Simulation summary

Compound; Symmetry; Case; experiment; Theory; Remark; Result
vacancy-ordered double perovskite cesium hexabromostannate; #225; r2SCAN+rVV10 optimized structure; -; QSGW; -; calculated least direct gap 4.37 eV
orthorhombic iodine; -; -; band gap 1.3 eV; r2SCAN+D3; -; calculated band gap 1.19 eV
orthorhombic Cs2CdGe3S8; #19; -; a = 7.419, b = 12.51, c = 17.084 Å (293 K, diffraction, on the paper's own axes); vdW-DF2; -; "lattice constant a 7.663 Å; lattice constant b 12.826 Å; lattice constant c 17.808 Å"
rocksalt vanadium nitride; -; -; a = 4.14 Å (cF8); optB86b-vdW; -; lattice constant a 4.097 Å
hcp Cd; P63/mmc; -; volume 21.59 Å³/atom (diffraction); B3LYP; -; volume 24.5 Å³ per atom
Na5Al3F14; P4/mnc; -; volume 11.63 Å³/atom (diffraction); OFR2; -; volume 11.4 Å³ per atom
rocksalt calcium selenide; -; -; electronic permittivity 5.1 (rock-salt); revPBE; -; electronic permittivity 5.47
α-Al2O3; R-3c; on the r2SCAN structure; electronic permittivity 3.1 (single crystal, 300 K); GGA-PBEsol; on the structure from r²SCAN; electronic permittivity 3.27
cubic cadmium sulfide; #216; -; formation enthalpy -0.7651 eV/atom (powder, 298 K, oxide melt drop solution calorimetry); LAK; -; energy of formation -0.93 eV per atom
eskolaite (chromia); -; -; volume 9.64 Å³/atom (diffraction); r2SCAN meta-GGA; -; volume 9.6 Å³ per atom
monoclinic iron phosphorus trisulfide (FePS3); #12; r2SCAN+rVV10 optimized structure; -; r2SCANh; -; calculated least direct gap 2.11 eV
orthorhombic Cs2CuNbSe4; #70; r2SCAN+rVV10 optimized structure; -; G₀W₀@r2SCAN, plus r2SCAN's shift by spin-orbit coupling; -; calculated band gap 2.79 eV
tetragonal Sr3Cu2Sc2O5S2; #139; -; -; MS2; -; energy of formation -2.47 eV per atom
sulvanite Cu3VS4; #215; -; band gap 1.55 eV (powder, optical spectroscopy); HSE06+D3; -; calculated band gap 2.06 eV
spinel zinc thiochromite; -; -; saturation moment per atom 0.8571 μB (single crystal, in a saturating field, 1.5 K, pulsed-field magnetisation); HSE06 hybrid DFT; -; net moment 0.86 μB per atom
monoclinic Li2SO4·H2O; #4; -; volume 10.33 Å³/atom (diffraction); GGA-PBEsol; -; volume 10.3 Å³ per atom
tellurium-I; -; -; volume 34.00 Å³/atom (diffraction); GGA-PBE; -; volume 35.0 Å³ per atom
Ni3S4; Fd-3m; -; a = 9.48 Å; r2SCAN+rVV10; -; lattice constant a 9.380 Å
orthorhombic EuGa2Se4; #70; -; a = 12.736, b = 21.336, c = 21.579 Å (diffraction, on the paper's own axes); B3LYP; -; "lattice constant a 13.056 Å; lattice constant b 21.954 Å; lattice constant c 22.370 Å"
olivine lithium iron phosphate; -; -; ordered moment 4.09 μB (for Fe); r2SCAN0; -; spin moment of Fe 3.49 μB
tetragonal Li2PbGeS4; #121; -; a = 6.522, c = 7.76 Å (tetragonal, 173 K); rev-vdW-DF2; -; "lattice constant a 6.524 Å; lattice constant c 7.832 Å"
monoclinic Ga4SnS7; #7; -; volume 22.91 Å³/atom (293 K, diffraction); DFT-LDA; -; volume 21.8 Å³ per atom
MnGeAs2; I-42d; -; -; GGA-PBEsol; in its own antiferromagnetic order; net moment 0.00 μB per atom
cubic YIG (Y3Fe5O12); #230; r2SCAN+U relaxed structure; band gap 2.8 eV; HISS; -; calculated band gap 4.11 eV
Li2EuGeS4; I-42m; -; -; GGA-PBE; -; volume 20.8 Å³ per atom
Hg7InS6Cl5; P-1; -; -; GGA-PBEsol; -; energy of formation -0.49 eV per atom
zincblende zinc selenide; -; -; formation enthalpy -163.2 kJ/mol (298 K); HSE06+D3; -; energy of formation -0.83 eV per atom
tetradymite-type Sb2Te2Se; R-3m; -; band gap 0.34 eV (296 K, optical transmission); r2SCANh; -; calculated least direct gap 0.68 eV
rhombohedral RbTbSe2; #166; -; a = 4.22, c = 23.631 Å (153 K, diffraction); HSE06 hybrid DFT; -; "lattice constant a 4.240 Å; lattice constant c 23.852 Å"
hexagonal Mn3Sn; #194; -; ordered moment 3 μB (hexagonal, AB-stacked breathing kagome, for Mn, neutron diffraction); GGA-PBE; -; spin moment of Mn 2.57 μB
orthorhombic rubidium tetrachlorocuprate (Rb2CuCl4); #64; -; -; HSE06+D3; -; "elastic constant C33 33.2 GPa; elastic constant C44 15.7 GPa; elastic constant C66 3.8 GPa"
cubic CePt2; #227; -; -; r2SCAN meta-GGA; -; net moment 0.34 μB per atom